Calculated properties

| Crystal | Space group | measured | Functional | Remark | Result |
|---|---|---|---|---|---|
| Sc₂In₂AlN₅ | R3̄m | - | optB88-vdW | - | conduction-band effective mass 0.40 m_e |
| AlFeO₃ | Amm2 | AlFeO3 (Pna21): volume 9.85 Å³/atom (298 K, diffraction) | SevenNet-0 (machine-learned potential) | not the ground state | cell volume per atom 11.1 A^3/atom |